Zr4Ti2VBi (space group Amm2) was studied in HSE06, where its density of states within about 0.2 eV of the Fermi level equals 0.707 states/eV per atom.
orthorhombic Ag4Au3Sr2 (space group Fmmm, No. 69) was studied in MACE-MPA-0 (machine-learned potential) (remark: without LO-TO splitting), where its highest zone-center phonon equals 157 cm-1.
Within LDA, monoclinic RhTeBr (space group C2/m, No. 12) is found to have a calculated smallest direct gap of 0.421 eV.
tetragonal ZnTiSc2N (space group P4/mmm, No. 123) (under uniaxial strain of -1.5% in the [001] direction) was studied in r2SCAN, where its density of states within about 0.2 eV of the Fermi level equals 0.460 states/eV per atom, its energy relative to the unstrained cell equals 3.083 meV/atom and its uniaxial stress, positive in tension equals -4.156 GPa.
Within r2SCAN, monoclinic ordered Mg0.25Cd0.75Se0.25Te0.75 (space group Cm, No. 8) is found to have a formation energy of -0.74 eV/atom.
Within WC, hexagonal CuNaSe (space group P6_3/mmc, No. 194) (remark: without LO-TO splitting) is found to have a highest zone-center phonon of 226 cm-1.
cubic AlFe2Mn (space group F-43m, No. 216) was studied in SCAN (remark: not the ground state), where its density of states within about 0.2 eV of the Fermi level equals 0.359 states/eV per atom, its mean Fermi velocity equals 5.198 10⁵ m/s, its spin polarisation near the Fermi level equals 14.36 % and its largest spin moment on one atom equals 3.310 μB.
Within HSE06, orthorhombic InCuTe2 (space group Pmn2_1, No. 31) (biaxial ε_∥ = +3%, (001) plane) is found to have a volume of 31.4 Å³/atom. Measurements on unstrained InCuTe2 (I-42d) find a volume of 29.33 Å³/atom (diffraction).
Fe3Al (space group Fm-3m) (+1% biaxial strain in the (111) plane) was studied in PBEsol+SOC, where its magnetic moment equals 1.47 μB/atom. Measurements on unstrained Fe3Al (Fm-3m) find a saturation moment per atom of 1.3 μB.
orthorhombic ZnCuV2 (space group Ama2, No. 40) was studied in r2SCAN, where its volume equals 13.1 Å³/atom.
cubic OsTiSr2O6 (space group Fm-3m, No. 225) was studied in PBEsol, where its lowest optical phonon at the zone centre (negative if imaginary) equals 26.56 cm⁻¹.
Within r2SCAN, Na2Se5 (space group C2/m) (+0.75% shear strain between [001] and [010]) is found to have a median energy of the optical transitions of 2.713 eV, an energy relative to the unstrained cell of 0.016 meV/atom and a shear stress of 0.029 GPa.
Within HSE12s, orthorhombic Al3NiPt2Zr2Hf (space group Imm2, No. 44) is found to have a density of states within about 0.4 eV of the Fermi level of 0.331 states/eV per atom.
orthorhombic Ir5RuMoTa (space group Pmm2, No. 25) was studied in SevenNet-0 (machine-learned potential), where its formation energy equals -0.47 eV/atom.
NbTi2O6 (space group P-31m) was studied in WC (remark: doubtful: it includes the strain energy of another functional's geometry), where its formation energy equals -3.02 eV/atom.
C8H18N2O4 (space group C2/m) (at 2 GPa) was studied in HSE06+D3(BJ), where its calculated band gap equals 6.77 eV.
tetragonal NbTiSc2Ge2 (space group P-4m2, No. 115) was studied in r2SCAN, where its lattice constant a equals 3.913 Å, its lattice constant c equals 7.352 Å, its density equals 5.546 g/cm³, its mean distance to the nearest neighbour equals 2.783 Å, its shortest distance from Sc to its first shell of neighbours equals 2.830 Å and its longest distance from Sc to its first shell of neighbours equals 2.864 Å.
triclinic Cd6PbZn3S2Te8 (space group P1, No. 1) was studied in HSE06, where its volume equals 32.0 Å³/atom.
Within PBEsol, tetragonal Ag4Sr (space group I4/mmm, No. 139) (biaxial ε_∥ = +0.8%, (100) plane) is found to have a density of states within about 0.2 eV of the Fermi level of 0.378 states/eV per atom, an energy relative to the unstrained cell of 0.338 meV/atom and a mean in-plane stress, positive in tension of 0.188 GPa.
monoclinic Ni3Co3Ru2Ta2Ti2 (space group Cm, No. 8) was studied in HSE06, where its calculated band gap equals 0.00 eV.
Within PET-OMAD-S (machine-learned potential), monoclinic SnZnNa2SSe3 (space group Cm, No. 8) is found to have a volume of 24.9 Å³/atom.
Within PBEsol, tetragonal ordered Mg0.5Hg0.5SnP2 (space group I-4, No. 82) is found to have an elastic constant C13 of 51.46 GPa, an elastic constant C33 of 85.84 GPa, an elastic constant C44 of 38.13 GPa, a Poisson's ratio (Hill average) of 0.308, a longitudinal speed of sound in a polycrystal of 4.542 km/s and a transverse speed of sound in a polycrystal of 2.394 km/s.
Within r2SCAN, monoclinic ordered HgBeS1.5Te0.5 (space group Cm, No. 8) is found to have a mean distance from the Be site to its 4 nearest neighbours of 2.297 Å.
Within PET-OMat-S (machine-learned potential), orthorhombic HfCu2Te3 (space group Imm2, No. 44) is found to have a formation energy of -0.26 eV/atom.
tetragonal AgErTe2 (space group P-42_1m, No. 113) (at p = 4 GPa) was studied in PBEsol, where its magnetic moment equals 0.69 μB/atom.
tetragonal AgHfSiAs (space group P4/nmm, No. 129) was studied in LDA, where its volume equals 16.8 Å³/atom.
rhombohedral Ga4BN2As3 (space group R3m, No. 160) was studied in r2SCAN, where its density of states within about 0.2 eV of the Fermi level equals 0.120 states/eV per atom.
Ta2NbWSe8 (space group Pmm2) (+1.5% biaxial strain in the (010) plane) was studied in r²SCAN+rVV10, where its longest distance from Ta to its first shell of neighbours equals 2.621 Å and its strain normal to the (010) plane equals -0.489 %.
orthorhombic Cu4PdAg3Hf4 (space group Cmmm, No. 65) was studied in PET-MAD-S 1.6 (machine-learned potential), where its transverse speed of sound in a polycrystal equals 1.721 km/s and its elastic Debye temperature equals 226.9 K.
Within LDA, tetragonal AlCu2Pt (space group P4/mmm, No. 123) is found to have a volume of 12.5 Å³/atom.
cubic H8N2ClF (space group F-43m, No. 216) (at p = 2.5 GPa) was studied in DD-PBE0, where its calculated band gap equals 9.44 eV.
Within TASK, K2HgSnS4 (space group C2) is found to have a hole mass (harmonic mean over directions) of 2.063 m_e.